Cd3SeTe2 (Imm2), -0.75% biaxial strain in the (010) plane | r2SCAN+rVV10 | mean electron mass: 0.09 m_e
Cu₂NCl (C2) | PET-OMat-S (machine-learned potential) | lowest optical phonon at the zone centre (negative if imaginary): 81.13 cm⁻¹
BiSbTe (P3m1), +4.5% uniaxial strain along [1-100] | PBEsol (remark: doubtful) | energy relative to the unstrained cell: 8.401 meV/atom
HfZr (Pm-3m), under an applied pressure of 3 GPa | PBEsol | volume: 20.9 Å³/atom
3C-SiC (F-43m), +1.2% uniaxial strain along [110] | PBEsol+D3(BJ) | energy relative to the unstrained cell: 2.063 meV/atom | uniaxial stress, positive in tension: 5.343 GPa
Fe2Se3O9 (P63/m) | r2SCAN (remark: not the ground state) | mean electron mass: 1.87 m_e
TiVMnCu (P4mm) | PET-OMat-S (machine-learned potential) | volume: 13.1 Å³/atom
B2 MgAu (Pm-3m), +1.5% isotropic strain within the (111) plane | PBE | lowest optical phonon at the zone centre (negative if imaginary): 171.4 cm⁻¹
Mg₅S₄Se (Cm) | r2SCAN | density: 2.348 g/cm³ | mean distance to the nearest neighbour: 2.459 Å | lattice constant a: 13.39 Å | lattice constant b: 4.038 Å | lattice constant c: 9.890 Å | β of the conventional cell: 119.6 °
W₃MoSi₈ (C2/m), +1.5% isotropic strain within the (010) plane | PET-OMat-S (machine-learned potential) | volume: 14.0 Å³/atom
Fe₆CoPt (P4/mmm) | PET-OMat-S (machine-learned potential) (remark: without LO-TO splitting) | top optical phonon: 278 cm-1
HfZr₃O₈ (I-42m), -1.5% isotropic strain within the (110) plane | r2SCAN | mean electron mass: 0.82 m_e
Ta₂Mo₂SeTe₇ (Pm) | LDA | density of states within about 0.4 eV of the Fermi level: 0.477 states/eV per atom
ThGa₂C (R-3m) | r2SCAN+SOC | energy of formation: 0.03 eV/atom
KTlI2 (P-3m1) | PBEsol | theoretical smallest direct gap: 2.789 eV
TaNbMoP₃ (Amm2) | PBEsol | density of states within about 0.2 eV of the Fermi level: 0.339 states/eV per atom
geikielite (MgTiO₃) (R-3), -3% axial strain along [11-20] at fixed cross-section | PBEsol | energy relative to the unstrained cell: 10.26 meV/atom | uniaxial stress, positive in tension: -10.39 GPa
B1 TiC | PBEsol | density of states at the Fermi level: 0.153 states/eV per atom
Cu₃BiP₂Cl₂ (Fmm2), under an applied pressure of 3 GPa | PBE | volume: 19.8 Å³/atom
ZrSiGe (F222), cell parameters taken from TiSiGe | PBEsol | density of states within about 0.2 eV of the Fermi level: 0.304 states/eV per atom
TlBiW₂O₆ (Pmm2) | HSE06 | theoretical band gap: 0.00 eV
Li₅TaO₅ (C2/m), +1.5% uniaxial deformation along [100] | rVV10 | volume: 10.1 Å³/atom
Nb₂Se₅ (Cmmm) | SevenNet-l3i5 (machine-learned potential) | volume: 30.3 Å³/atom
V₂N (I4₁/amd), +1.12% shear deformation between [110] and [001] | MACE-MPA-0 (machine-learned potential) | energy relative to the unstrained cell: 0.238 meV/atom | shear stress: 0.655 GPa
TiMoS₂Se₂ (P3m1), +1% uniaxial deformation along [11-20] | GFN1-xTB (tight binding) (remark: doubtful: it relaxed to a cell whose proportions differ from the given one's by over 8%) | volume: 18.7 Å³/atom
BaSrTi₂Se₆ (P4/mmm), under an applied pressure of 8 GPa | r2SCAN (remark: doubtful) | density of states within about 0.2 eV of the Fermi level: 0.253 states/eV per atom
GaAl₃O₆ (R-3), -2% isotropic strain within the (0001) plane | WC | theoretical band gap: 4.90 eV; vs experimental value: GaAl3O6 (alloy, R-3c): band gap 7.88 eV (film, XPS energy-loss onset)
Ni₃Al₄ (C2/m), -2.4% isotropic strain within the (100) plane | PBE | theoretical band gap: 0.00 eV
VMoS₂Se₂ (P-6m2), under an applied pressure of 4.5 GPa | PBE+D3(BJ) | change in volume: -6.932 %
HfGeO4 (I41/a), -3% biaxial strain in the (001) plane | PET-OMAD-S+D3(BJ) (machine-learned potential) | volume: 9.7 Å³/atom; vs experimental value: unstrained HfGeO4 (I41/a): volume 10.34 Å³/atom (diffraction)
Zn₃SSeTe (P3m1) | PBE+D3(BJ) (remark: doubtful: it includes the strain energy of another functional's geometry) | energy of formation: -0.58 eV/atom
Mg2CdHg2Te5 (I-4m2), +3% biaxial strain in the (110) plane, other dimensions held | PBE | hole mass (harmonic mean over directions): 0.142 m_e